Computed values

| compound | space group | case | functional | remark | result | expt. |
|---|---|---|---|---|---|---|
| C5Si4Ti | I-4 | neutral Ti vacancy (V_Ti), periodic cell with 40 atoms | PBEsol+SOC | - | total magnetization of the cell 2 μB; highest spin magnetic moment among all atomic sites 0.206 μB; maximum absolute site-resolved orbital moment m_orb 0.000 μB | - |
| S8Sn2TiZr | P2/m | - | rVV10 | - | mean density of states in a window of roughly ±0.4 eV centred on EF 0.211 states/eV per atom | - |
| AlAs3In4P2(010) surface | Cm | 6.3 Å thick film | HSE06 | - | specific surface energy 0.68 J/m^2 | - |
| BaSiF6 | Fm-3m | (110) surface, 12.1 Å film | HSE06 | - | EA 2.05 eV | - |
| Al13Ba7 | P-3m1 | La substitutional on Ba (La_Ba) (site 2 of 4), site fraction 1/14 | N12 | doubtful: it includes the strain energy of another functional's geometry | substitution energy E_sub -0.89 eV | - |
| Cd5ZnSe5Te | P1 | - | r²SCAN | - | unit-cell parameter a 4.339 Å; lattice constant b 7.082 Å; c lattice constant 11.47 Å | - |
| AgPdSr2 | P4/mmm | Mg substitutional on Sr (Mg_Sr), site fraction 1/16 | PBEsol | - | substitution energy E_sub 0.31 eV | - |
| Cu2HfAs2 | P-3m1 | S substituting for As, 1 in 18 | HSE06 | - | substitution energy E_sub -0.12 eV | - |
| Co8NbTa3 | P3m1 | Cu substitutional on Co (Cu_Co) (site 3 of 4), site fraction 1/24 | PBEsol | doubtful | total magnetization of the cell 4.715 μB | - |
| P3Y2Zr(100) surface | I4/mmm | 9.7 Å thick film | HSEsol+SOC | - | mean density of states in a window of roughly ±0.2 eV centred on EF 0.207 states/eV per atom | - |
| PdPt8 | - | film with its surfaces parallel to the (110) planes, film thickness ~12 Å, {100}-oriented with respect to the parent cubic axes, Ir in place of the outermost Pt | PBEsol | - | nearest-neighbor distance averaged over all atoms 2.691 Å; vertical distance between the top and bottom atoms 9.565 Å; substituent–host nearest-neighbor distance in the film 2.651 Å | - |
| bismuth telluride chloride | P63mc | ultrathin sheet, 2 monolayers | LDA | - | effective mass of electrons 0.19 m_e | - |
| In2Ga2AlAs5 | I-4m2 | Zn substituting for In, 1 in 6 | r²SCAN+rVV10 | - | substitution energy E_sub 0.68 eV | - |
| Ga6Sn(101) surface | P4/nbm | 9.4 Å thick film | WC | doubtful: it includes the strain energy of another functional's geometry | specific surface energy 0.61 J/m^2 | - |
| BaRu4Sb12 | Im-3 | Mn substitutional on Ru (Mn_Ru), site fraction 1/8 | PBEsol+DMFT | - | maximum long-time d-shell magnetic moment in the paramagnetic phase 3.244 μB; largest equal-time local magnetic moment of any d shell 3.423 μB | - |
| PtRh2Ru(100) surface | I4/mmm | 7.6 Å thick film | LDA | doubtful: it includes the strain energy of another functional's geometry | specific surface energy 3.26 J/m^2 | - |
| InNiO3 | R3c | - | PBEsol | - | unit-cell parameter a 5.196 Å; c lattice constant 13.32 Å | - |
| As4CaIn2Sr2 | C2/m | - | r²SCAN | - | atomic volume 27.4 Å^3/atom | - |
| Ag2Ge4HfNb | Imma | - | HSE06 | - | calculated band gap 0.00 eV | - |
| copper(I) tetrathiophosphate | P-43m | neutral S self-interstitial (S_i), periodic cell with 32 atoms | r²SCAN | - | mean density of states in a window of roughly ±0.4 eV centred on EF 0.371 states/eV per atom | - |
| Ga2MoNb2 | P4/mbm | neutral O in an interstitial position (O_i), periodic cell with 30 atoms | r²SCAN-L | - | mean density of states in a window of roughly ±0.4 eV centred on EF 0.454 states/eV per atom | - |
| Ni4Si2Zr3 | P-62m | - | PET-OMat-S (machine-learned potential) | - | polycrystalline shear modulus in the Voigt-Reuss-Hill approximation 76.54 GPa; Hill Young's modulus EH 197.7 GPa; elastic modulus C11 239.3 GPa; elastic modulus C12 95.41 GPa; elastic modulus C13 130.6 GPa; elastic modulus C33 236.3 GPa | - |
| Cd2Hg2ZnSe2S3 | Cm | - | Stillinger-Weber (force field) | - | shear sound speed (polycrystalline) 2.174 km/s; Debye temperature ΘD from the average sound velocity 247.0 K | - |
| beta-InSe | - | rhenium at the selenium position, x_Re = 6.25% | LC-ωPBE | - | calculated largest gap near EF 4.505 eV; calculated energy of the lowest unoccupied state relative to the highest occupied state 4.505 eV; total magnetization of the cell 3 μB; highest spin magnetic moment among all atomic sites 2.543 μB | undoped InSe (P63/mmc): band gap = 1.27 eV (300 K, optical absorption) |